{"compound": "GeSi3C3Sn", "space_group": "#25", "method": "TPSS", "density of states within about 0.2 eV of the Fermi energy [states/eV per atom]": 0.154}
{"compound": "Mo4S3Se4Te", "space_group": "#156", "method": "rev-vdW-DF2", "calculated minimum direct band gap [eV]": 0.691}
{"compound": "TiBaO3", "space_group": "#20", "system": "uniaxially strained by +1% along [001]", "method": "PBE", "average volume per atom [A^3/atom]": 13.9, "measured": "unstrained TiBaO3 (R3m): volume = 12.84 Å³/atom (diffraction)"}
{"compound": "purple plague (Al2Au)", "method": "r²SCAN", "enthalpy of formation [eV/atom]": -0.49, "measured": "formation enthalpy = -30.2 kcal/mol (298 K)"}
{"compound": "GeScInSe4", "space_group": "#119", "method": "TPSS", "density of states within about 0.2 eV of the Fermi energy [states/eV per atom]": 0.189}
{"compound": "GeVCSn", "space_group": "#156", "method": "PET-OMat-S (machine-learned potential)", "single-crystal elastic constant C44 [GPa]": 18.78, "Poisson's ratio (Hill)": 0.397, "longitudinal sound speed in the polycrystalline material [km s⁻¹]": 3.865, "v_t (polycrystal) [km s⁻¹]": 1.600, "elastic Debye temperature θ_D [K]": 203.3}
{"compound": "MnCdTe2", "space_group": "#8", "system": "uniaxially strained by +3.6% along [010]", "method": "r²SCAN", "total magnetic moment per atom [μB per atom]": 0.00}
{"compound": "TiPtS4", "space_group": "P2/m", "system": "on the lattice of HfPtS4", "method": "PBE0", "calculated minimum direct band gap [eV]": 1.974}